{"compound": "cubic perovskite calcium titanate", "system": "under 1.5 GPa pressure", "method": "rigid-ion Morse (force field)", "remark": "without LO-TO splitting", "highest phonon wavenumber at q = 0 (without LO–TO splitting) [cm-1]": 762}
{"compound": "beta-silicon nitride", "system": "under 3 GPa pressure", "method": "GGA-PBEsol", "remark": "without LO-TO splitting", "highest phonon wavenumber at q = 0 (without LO–TO splitting) [cm-1]": 1055, "lab value": "Si3N4 (beta, P63/m) at ambient pressure: highest zone-centre phonon = 1045 cm⁻¹ (ceramic, 300 K, micro-Raman)"}
{"compound": "gallium nitride", "method": "GGA-PBEsol", "remark": "without LO-TO splitting", "highest phonon wavenumber at q = 0 (without LO–TO splitting) [cm-1]": 678, "lab value": "highest zone-centre phonon = 692 cm⁻¹ (300 K, inelastic x-ray scattering)"}
{"compound": "indium arsenide", "space_group": "P63/mmc", "method": "GGA-PBEsol", "remark": "without LO-TO splitting", "highest phonon wavenumber at q = 0 (without LO–TO splitting) [cm-1]": 138, "lab value": "InAs (F-43m): highest zone-centre phonon = 215 cm⁻¹ (polycrystal, far-infrared reflectivity)"}
{"compound": "cubic Ba2BiTaO6", "system": "-1.5% strain applied along the [001] axis", "method": "GGA-PBE", "remark": "without LO-TO splitting", "highest phonon wavenumber at q = 0 (without LO–TO splitting) [cm-1]": 790}
{"compound": "Mn2SiO4", "space_group": "Fd-3m", "method": "SevenNet-l3i5 (machine-learned potential)", "remark": "not the ground state; without LO-TO splitting", "highest phonon wavenumber at q = 0 (without LO–TO splitting) [cm-1]": 772}
{"compound": "Sr4Nb2O9", "space_group": "P-3m1", "method": "SevenNet-l3i5 (machine-learned potential)", "remark": "without LO-TO splitting", "highest phonon wavenumber at q = 0 (without LO–TO splitting) [cm-1]": 825}
{"compound": "TiO2-II", "space_group": "Pbcn", "system": "+1.6% uniaxial strain along [001], other dimensions held", "method": "MACE-MPA-0 (machine-learned potential)", "remark": "without LO-TO splitting", "highest phonon wavenumber at q = 0 (without LO–TO splitting) [cm-1]": 782, "lab value": "unstrained TiO2 (rutile, P42/mnm): highest zone-centre phonon = 826 cm⁻¹ (Raman)"}
{"compound": "ordered Ge0.5Si0.5O2", "space_group": "C2221", "system": "uniaxial [001] strain of +2%, laterally clamped", "method": "GGA-PBEsol", "remark": "without LO-TO splitting", "highest phonon wavenumber at q = 0 (without LO–TO splitting) [cm-1]": 1100}
{"compound": "CuPt-ordered InGaAs2", "space_group": "R3m", "method": "GGA-PBE", "remark": "without LO-TO splitting", "highest phonon wavenumber at q = 0 (without LO–TO splitting) [cm-1]": 235}
{"compound": "B3AlP2As2", "space_group": "Cm", "method": "GGA-PBEsol", "remark": "without LO-TO splitting", "highest phonon wavenumber at q = 0 (without LO–TO splitting) [cm-1]": 726}
{"compound": "2H-tungsten ditelluride", "space_group": "P63/mmc", "method": "DFT-LDA", "remark": "without LO-TO splitting", "highest phonon wavenumber at q = 0 (without LO–TO splitting) [cm-1]": 249}
{"compound": "carbon", "space_group": "R-3m", "system": "(0001) in-plane biaxial strain of -1%", "method": "GFN1-xTB (tight binding)", "remark": "without LO-TO splitting", "highest phonon wavenumber at q = 0 (without LO–TO splitting) [cm-1]": 1568, "lab value": "unstrained C (diamond, Fd-3m): highest zone-centre phonon = 1332 cm⁻¹ (single crystal, Raman)"}
{"compound": "Sc3AlC", "space_group": "Pm-3m", "system": "at the lattice parameters of Ti3AlC", "method": "revPBE", "remark": "without LO-TO splitting", "highest phonon wavenumber at q = 0 (without LO–TO splitting) [cm-1]": 597}
{"compound": "ordered Si0.5Ge0.5", "space_group": "Imm2", "system": "(001) in-plane biaxial strain of +1%", "method": "GFN1-xTB (tight binding)", "remark": "without LO-TO splitting", "highest phonon wavenumber at q = 0 (without LO–TO splitting) [cm-1]": 423, "lab value": "Si0.5Ge0.5 (diamond-type random alloy, Fd-3m): highest zone-centre phonon = 490 cm⁻¹ (film, 300 K, Raman scattering)"}
{"compound": "SrCeAlO4", "space_group": "I4mm", "method": "GGA-PBEsol", "remark": "without LO-TO splitting", "highest phonon wavenumber at q = 0 (without LO–TO splitting) [cm-1]": 714}